With PBEsol, we obtain for a (001)-oriented B1 zinc(II) oxide surface (10.7 Å film) an E_vac − E_CBM of 4.42 eV. Measurements on ZnO (P63mc) find an electron affinity of 4.5 eV. Calculations on a Te-for-Se substitution (site 3 of 4) in indium gallium selenide InGa3Se4 (P3m1, No. 156) (1 in 16) with HSE06@PBE yield a theoretical widest gap in the density of states around E_F of 1.172 eV and a theoretical HOMO-LUMO energy gap ΔE_HL of 1.172 eV. With PBE+D3(BJ), we obtain for SnCuO2 (P4mm) a V/N of 15.5 Å3/atom. With PET-MAD-S 1.6 (machine-learned potential), we obtain for P substituting for Se (next to 3 Nb) in NbWS2Se2 (P3m1) (1 in 8) (remark: doubtful: it includes the strain energy of another functional's geometry) an energy of substitution of 1.31 eV. Calculations on a Sn-for-In substitution in indium gallium aluminum phosphide InGaAl2P4 (Pm, No. 6) (1 in 4) with revPBE+D3(BJ) (remark: doubtful: it includes the strain energy of another functional's geometry) yield an energy of substitution of 0.98 eV. Calculations on a P-for-O substitution (site 1 of 2) in disodium peroxide (P31m, No. 157) (1 in 18) with mBJ yield a theoretical widest gap in the density of states around E_F of 3.111 eV and a theoretical HOMO-LUMO energy gap ΔE_HL of 0.000 eV. Calculations on a Sn-for-Al substitution in scandium indium aluminum oxide Sc2InAlO6 (R3, No. 146) (1 in 4) with PBE yield a theoretical widest gap in the density of states around E_F of 3.335 eV and a theoretical HOMO-LUMO energy gap ΔE_HL of 0.000 eV. With PET-OMat-S (machine-learned potential), we obtain for SrAgNiAs2 (I-4m2) a V/N of 20.1 Å3/atom. Calculations on a (110)-oriented 3C-carborundum surface (4.6 Å film, hydrogen-capped) with PBEsol yield a nucleus-to-nucleus film thickness excluding hydrogen atoms of 3.053 Å and a shortest distance between non-H atoms of 1.868 Å. With PBE, we obtain for the (110) surface of Li2AgSn (F-43m) (4.7 Å film) a workfunction of 3.76 eV. With HSE06, we obtain for a nanosheet of BiSbSeTe2 (P2/m, No. 10) (1 layer) an ionization energy of 5.37 eV. Calculations on cadmium(II) chloride (R-3m, No. 166) with r2SCAN (remark: doubtful: it includes the strain energy of another functional's geometry) yield a formation enthalpy of -1.37 eV/atom. In experiments on it, the formation enthalpy is -391.5 kJ/mol (C19, 298.15 K). Calculations on BST 50/50 (P4/mmm, No. 123) with PBE yield an a-axis lattice constant of 5.643 Å, a lattice constant c of 3.984 Å, a crystallographic density D_x of 5.455 g/cm3, a mean NN distance of 2.157 Å and an avg. distance from Sr to its 12 NNs of 2.805 Å. Calculations on Si3C (P3m1, No. 156) with GFN1-xTB (tight binding) yield a density of electronic states g(E) within roughly 0.4 eV on either side of the Fermi level of 0.181 states/eV per atom. Calculations on a sheet of Sc5Cl8 (C2/m) (1 layer) with PBE+D3(BJ) (remark: doubtful) yield a density of electronic states g(E) within roughly 0.2 eV on either side of the Fermi level of 0.424 states/eV per atom. Calculations on the (0001) surface of Fe2Ni intermetallic (P-3m1, No. 164) (12.1 Å film) with revPBE yield a density of electronic states g(E) within roughly 0.2 eV on either side of the Fermi level of 1.149 states/eV per atom, a spin polarization near the Fermi level of -72.57 % and a maximum atom-resolved spin moment of 3.006 μB. With r2SCAN, we obtain for a P-for-Se substitution (site 1 of 3) in Zn6S2Se3Te (P3m1, No. 156) (1 in 9) an energy of substitution of 1.85 eV. Calculations on a sheet of Hf3ZrSe8 (C2/m) (2 layers) with LDA yield an E_vac − E_CBM of 5.41 eV. Calculations on a (100)-oriented hafnium titanate surface (I-4m2, No. 119) (5.9 Å film) with HSE03 yield an E_vac − E_CBM of 3.76 eV. Calculations on a nanosheet of tungsten molybdenum sulfide WMoS4 (Cm, No. 8) (2 layers) with PBE+D3(BJ) yield a cleavage energy of 0.56 J m⁻². With PET-OMat-S (machine-learned potential), we obtain for a (100)-oriented lutetium nickel borocarbide surface (I4/mmm, No. 139) (3.4 Å film) a surface energy γ of 2.06 J m⁻². With PET-OMat-S (machine-learned potential), we obtain for a neutral Si vacancy (next to 4 Sn) in Sn2SiGe3 (P3m1) (36-atom cell, from the pure elements) a ΔE_f of 1.27 eV. Calculations on the (100) surface of platinum gallium antimonide Pt2GaSb (Pmn2_1, No. 31) (7.6 Å film) with WC yield a workfunction of 4.57 eV. Calculations on the (10-10) surface of CaGa2 intermetallic (P6_3/mmc, No. 194) (15.3 Å film) with LDA (remark: doubtful: it includes the strain energy of another functional's geometry) yield a surface energy γ of 1.61 J m⁻². Calculations on the yttrium indium gallium nitride Y2InGa3N6 (P31m, No. 157) with PBEsol yield a crystallographic density D_x of 5.732 g/cm3, a mean NN distance of 2.009 Å, an a-axis lattice constant of 5.946 Å, a lattice constant c of 5.544 Å, an avg. distance from In to its 4 NNs of 2.113 Å and an avg. distance from Y to its 4 NNs of 2.200 Å. Calculations on hexagonal Mg2Ni (P6222) with MACE-MPA-0 (machine-learned potential) yield a formation enthalpy of -0.17 eV/atom. As measured, it has a formation enthalpy of -36.3 kJ/mol (calorimetry). Calculations on the (110) surface of scandium indium aluminum nitride Sc3InAlN5 (I4mm, No. 107) (4.4 Å film) with LDA yield an E_vac − E_CBM of 3.27 eV. With HSE06@PBE, we obtain for the hafnium tin sulfide HfSn2S6 (C2/m, No. 12) a theoretical bandgap of 1.37 eV. With PBE0, we obtain for a neutral Ge-on-Si antisite in SnGe6Si (P3m1) (32-atom cell) a theoretical HOMO-LUMO energy gap ΔE_HL of 0.058 eV. Calculations on the titanium vanadium silicide TiVSi4 (P2/c, No. 13) with PET-OMat-S (machine-learned potential) yield an arithmetic mean of the Voigt and Reuss shear moduli of 118.2 GPa, a VRH Young's modulus of 282.4 GPa, a ν_H of 0.194, a longitudinal sound velocity v_l (polycrystalline) of 8.475 km/s, a S-wave velocity of the polycrystalline material of 5.220 km/s and an elastic Debye temperature θ_D of 720.7 K. With r2SCAN, we obtain for O substituting for N (next to 3 In and 3 Y) in YInN2 (P-3m1) (5.56% O) a theoretical widest gap in the density of states around E_F of 1.252 eV and a theoretical HOMO-LUMO energy gap ΔE_HL of 0.000 eV. With BLYP, we obtain for Cd substituting for In in Ir3In (Pm-3m) (1 in 8) (remark: doubtful: it includes the strain energy of another functional's geometry) an energy of substitution of 0.36 eV.